According to r2SCAN+rVV10, Ta3O7F (Amm2) has a mean atomic volume of 14.2 Å^3/atom.

At the r²SCAN level, NbFeSi (Pnma) shows a crystallographic density Dx of 7.06 g cm⁻³, an E_compound − E_competing phases of -55 meV atom⁻¹, an E_coh per atom of 5.82 eV atom⁻¹ and a total DOS at the Fermi energy of 0.59 per eV per atom.

According to G0W0 with spin-orbit coupling, Bi2O3 (Iba2) has a calculated band gap of 3.14 eV. When Bi2O3 (α) is measured, the band gap is 2.85 eV (indirect).

At the r²SCAN level, Y3Zn4Te (R-3m) shows an enthalpy of formation of -0.74 eV atom⁻¹.

According to r2SCAN+rVV10, KCd4SbP2 (R-3m) has an enthalpy of formation of -0.27 eV atom⁻¹.

According to r2SCAN+rVV10, RaPdH2 (P4/mbm) has a net magnetic moment μ of 0.00 μB/atom.

According to r²SCAN, CaSn2S3 (P-3m1) has an enthalpy of formation of -1.04 eV atom⁻¹.

At the r²SCAN level, Mg2TlAl (Fm-3m) shows an enthalpy of formation of 0.08 eV atom⁻¹.

According to optB86b-vdW, NbSe2Cl2 (C2/m) has a mean atomic volume of 23.3 Å^3/atom. Measurements on NbSe2Cl2 (P-1) find a volume of 23.68 Å³/atom (diffraction).

According to HSE, LiMgN (lithium magnesium nitride) (R-3m) has a calculated band gap of 2.73 eV. In experiments on LiMgN (alloy, Fm-3m), the band gap is 3.2 eV (photoacoustic spectroscopy).

At the GGA-PBEsol level, LiGaAl (Cmmm) shows a net magnetic moment μ of 0.00 μB/atom.

At the Boltzmann equation in PET-MAD, on a structure that the potential relaxed and DFT didn't level, RbAlSe2 (I-42d) (temperature: 300) shows a MLIP-BTE fraction of phonon thermal conductivity arising from intermode tunneling at 300 K of 20 %, a relative weight of the four-phonon channel in the scattering of phonons that carry heat, from MLIP-based Boltzmann transport at 300 K of 16 % and a cutoff MFP giving half of the total lattice thermal conductivity at 300 K by the BTE with a machine-learned force field of 2.6 nm.

According to r2SCAN+rVV10, HgZnCr2O8 (Pm) has an enthalpy of formation of -1.53 eV atom⁻¹.

At the DFT-LDA level, KNbSiO5 (P4_1) shows a crystallographic density Dx of 3.42 g cm⁻³.

According to r²SCAN, Sr4O3(O2) (R-3m) has an enthalpy of formation of -1.14 eV atom⁻¹.

At the r²SCAN level, LuRhF6 (R-3) shows a crystallographic density Dx of 5.70 g cm⁻³, an E_compound − E_competing phases of 56 meV atom⁻¹ and an E_coh per atom of 4.93 eV atom⁻¹.